Computed values

rVV10 gives PtSSe (space group P-3m1, No. 164) a volume of 20.5 Å³ per atom.
DFT (r2SCAN) gives Cs2AuAs (space group Cmcm) (at 2 GPa) (remark: doubtful) a static dielectric constant of 11.3.
DFT (PBEsol) gives Mn2Ge (space group P63/mmc) (-0.5% biaxial strain in the (0001) plane) a magnetic moment of 1.33 μB per atom.
hybrid DFT (HSE06) predicts that Hf2Ti2Se5S3 (space group P1, No. 1) (remark: doubtful: it includes the strain energy of another functional's geometry) has an energy of mixing from HfTiS4 and HfTiSe4 in the C2/c structure of 2.604 meV/atom.
LAK gives Rb2NaMgF6 (space group Fm-3m, No. 225) (remark: doubtful: the average over energy may be far from the value at the Fermi level itself, and can even change the other way) a density of states within about 0.2 eV of the Fermi level of 1.553 states/eV per atom.
hybrid DFT (HSE06) gives MgBi4O8 (space group P-1, No. 2) (-1% equibiaxial strain in (001)) a computed band gap of 2.02 eV.
HISS+SOC gives Cs5F4Cl (space group C2/m, No. 12) (+1.12% [100]/[010] shear strain) a computed smallest direct gap of 7.186 eV.
DFT (r2SCAN) gives ScGa2N3 (space group Imm2) a volume of 12.4 Å³ per atom.
r2SCAN+SOC gives LuAl (space group Pm-3m) (+1.6% uniaxial strain along [001]) a volume of 21.3 Å³ per atom.
DFT (LDA) predicts that L12 trinickel aluminide (remark: doubtful) has a volume of 10.5 Å³ per atom.
PET-OMat-S (machine-learned potential) predicts that Mg6AuAg (space group I4/mmm, No. 139) has an elastic constant C44 of 45.09 GPa, a Poisson's ratio (Hill average) of 0.309, a longitudinal speed of sound in a polycrystal of 3.955 km/s, a transverse speed of sound in a polycrystal of 2.078 km/s and an elastic Debye temperature of 254.4 K.
PET-OMAD-S+D3(BJ) (machine-learned potential) gives ordered In0.8Ga0.2N (space group Imm2, No. 44) a volume of 14.3 Å³ per atom.
hybrid DFT (HSE06) predicts that PdAlTe4 (space group C2/m) has a lowest optical phonon at the zone centre (negative if imaginary) of 66.03 cm⁻¹.
MACE-MPA-0 (machine-learned potential) gives MnNi7 (space group Fm-3m) (-2.25% biaxial strain in the (001) plane, other dimensions held) (remark: without LO-TO splitting) a highest zone-center phonon of 316 cm⁻¹.
DD-r2SCANH predicts that Al2CO (aluminum monoxycarbide) (space group R-3m, No. 166) has a computed smallest direct gap of 2.237 eV.
r2SCAN+rVV10 predicts that ZnGeAs2 (zinc germanium arsenide) (space group Pna2_1, No. 33) has a volume of 22.3 Å³ per atom. When ZnGeAs2 (I-42d) is measured, the volume is 22.40 Å³/atom (diffraction).
rVV10 gives VWS3Se (space group P3m1, No. 156) a bulk modulus of 53 GPa.
DFT (PBEsol) gives Pd3PtAg2S6 (space group P-3m1) (at 16 GPa) (remark: without LO-TO splitting) a highest zone-center phonon of 385 cm⁻¹.
r2SCAN+rVV10 gives CoNiCuSn2 (space group P3m1) a computed band gap of 0.00 eV.
optB88-vdW gives Ti4IrAu (space group P4/mmm) a volume of 16.3 Å³ per atom.
DFT (r2SCAN) gives PdAs2 (palladium diarsenide) (space group C2/c, No. 15) an electron effective mass of 0.14 electron masses.
hybrid DFT (HSE06) gives ordered Sc0.5In0.5N (space group Pmmn, No. 59) (under 4 GPa) a computed smallest direct gap of 3.224 eV.
r2SCAN+rVV10+SOC gives Pb3ZnSe4 (space group I-42m, No. 121) an electron effective mass of 0.51 electron masses.
HISS predicts that CdIn4Sb4S (space group R3m) has an electron effective mass of 0.06 electron masses.